{"compound": "pseudobrookite Sc2TiO5", "method": "r2SCAN+rVV10", "energy of formation [eV/atom]": -3.7}
{"compound": "SmScS3", "space_group": "Pnma", "system": "(101) surface", "method": "r²SCAN", "surface energy [J/m2]": 0.8}
{"compound": "Li2Cu2Mg2PH4Cl9", "space_group": "P1", "method": "a hybrid's calculation of manganese's light (HSE06 ΔSCF on r2SCAN+U's structure, scaled to measurement)", "energy of Mn²⁺'s emission [eV]": 1.99}
{"compound": "hexagonal barium platinate (BaPtO3)", "space_group": "P6_3/mmc", "method": "HSE", "calculated least direct gap [eV]": 3.77}
{"compound": "tetragonal SrLa2Co2ThO8(103) surface", "space_group": "P4/nbm", "method": "r²SCAN", "surface energy [J/m2]": 0.9}
{"compound": "triclinic KAlAs2S5", "space_group": "P1", "method": "HSE", "calculated least direct gap [eV]": 2.96, "calculated band gap with spin-orbit coupling [eV]": 2.60}
{"compound": "α-manganese monoarsenide", "method": "r²SCAN", "volume [Å³/atom]": 17, "expt.": "MnAs (Pnma): volume = 16.73 Å³/atom (diffraction)"}
{"compound": "monoclinic OsSi2P4(010) surface", "space_group": "Pc", "method": "r²SCAN", "surface energy [J/m2]": 1.6}
{"compound": "triclinic Rb2V(PO4)2", "space_group": "P-1", "system": "element: Li", "method": "derived from the filling of voids (a learned potential's choice of filling)", "capacity on filling it with Li [mAh/g]": 64}
{"compound": "Nb3CN4", "space_group": "P42/n", "system": "(120) surface", "method": "r²SCAN", "remark": "perhaps lowered by a distortion", "surface energy [J/m2]": 0.0}
{"compound": "Li2Mg2O3", "space_group": "R-3m", "system": "Li vacancy", "method": "r2SCAN, against HSE06's band edges", "defect's acceptor level, above the valence-band top [eV]": 1.42, "defect's deepest level, from the nearer band edge [eV]": 1.42}
{"compound": "monoclinic RbHfAsS", "space_group": "P2_1/m", "system": "elements: metals", "method": "r²SCAN", "energy of the cheapest swap of two unlike atoms [eV]": 4.65}
{"compound": "orthorhombic LaSnGe(111) surface", "space_group": "Cmcm", "method": "r²SCAN", "surface energy [J/m2]": 0.6}
{"compound": "TaCo5", "space_group": "Pmmn", "method": "r²SCAN", "shear modulus [GPa]": 87, "Young's modulus [GPa]": 229}
{"compound": "monoclinic CuMnP2S6", "space_group": "C2", "method": "r2SCAN+rVV10", "energy of formation [eV/atom]": -0.5}
{"compound": "triclinic CsTa8Te12", "space_group": "P-1", "method": "r2SCAN+rVV10", "net moment [μB/atom]": 0.0}